First-principles data

* sodium lithium palladium hydride Na3LiPd2H12 (space group P-4m2): r2SCAN+rVV10 shear modulus G 17 GPa, Young modulus 42 GPa
* rubidium potassium magnesium chloride RbKMgCl4 (space group Pnma): r2SCAN ρ_calc 1.92 g/cm³, energy relative to the most stable decomposition products 36 meV per atom, cohesion energy 3.42 eV/atom
* manganese indium oxide MnIn2O4 (space group Fd-3m), (210)-oriented surface: r2SCAN+U surface formation energy 1.40 J m⁻²
* CaPo (space group Fm-3m), carriers: holes: a model fitted to full electron-phonon transport (PBEsol, on bands fitted to HSE06's, with spin-orbit coupling) highest direction-averaged hole power factor (PF), modeled by a fit to full matrix elements 7.0 μW/(cm K²)
* thallium gadolinium titanium oxide TlGdTi2O6 (space group Cmc21): r2SCAN net magnetization 0.00 Bohr magnetons per atom
* Be3P2 (space group P213), temperature: 300, bands: hse06, carriers: electrons, doping: 19: strained cells' levels (r2SCAN, without spin-orbit coupling) conduction-band deformation potential 1.9 eV
* rubidium nickel oxide Rb2Ni3O7 (space group P-1): r2SCAN+U+rVV10 ρ_calc 4.91 g/cm³, energy relative to the most stable decomposition products 111 meV per atom
* Cs2HfWB2O9 (space group P212121): r2SCAN mean atomic volume 18.0 Å^3/atom
* rubidium neodymium telluride RbNdTe2 (space group R-3m): r2SCAN+rVV10 mean atomic volume 38.9 Å^3/atom [experimental value: volume 38.70 Å³/atom (diffraction)]
* calcium oxide CaO2 (space group Immm): r2SCAN calculated band-gap energy 2.52 eV
* Na4Ga3Si3O12Br sodalite: HSE06 calculated direct band gap 5.69 eV
* TlMg2SbO6 (space group R3): HSE06 calculated direct band gap 3.24 eV
* copper tin antimonide Cu3Sn2Sb (space group P63/mmc): r2SCAN ΔE_f 0.02 eV/atom
* tantalum vanadium tungsten selenide Ta2VWSe6 (space group P6322): r2SCAN shear modulus G 58 GPa, Young modulus 140 GPa
* ruthenium silicide RuSi7 (space group R-3), (11-20)-oriented surface: r2SCAN surface formation energy 1.31 J m⁻²
* potassium sodium lithium phosphide KNaLiP7 (space group P212121): HSE06 calculated band-gap energy 2.94 eV
* HoPdGa (space group Pnma): r2SCAN ΔE_f -0.96 eV/atom
* CaSn(OH)2S2 (space group P-3m1): r2SCAN+rVV10 calculated band-gap energy 0.51 eV
* Tb3PS2 (space group Immm): PBEsol ρ_calc 7.48 g/cm³, energy relative to the most stable decomposition products -2 meV per atom, DOS(E_F) 0.35 per eV per atom
* Si2(CN2)N2 (space group Aea2), (100) surface: r2SCAN+rVV10 ionization potential (IP) 6.80 eV
* Ba7(O2)8 (space group I4/mmm): r2SCAN+rVV10 (remark: the magnetic order is undecided) net magnetization 0.09 Bohr magnetons per atom
* NdNiAl4Ge2 (space group R-3m), (0001) surface, no spin: r2SCAN surface formation energy 1.50 J m⁻²
* potassium lutetium tungsten oxide KLuW2O8 (space group P-3m1): r2SCAN ΔE_f -2.71 eV/atom
* magnesium zirconium carbide MgZr4C5 (space group I4/m): r2SCAN (remark: the magnetic order is undecided) maximum on-site magnetic moment 0.12 μ_B, net magnetization 0.03 T, abs((N_↑ − N_↓)/(N_↑ + N_↓)) at E_F 8 %, energy by which FM order is favored over the best competing order 2 meV per magnetic atom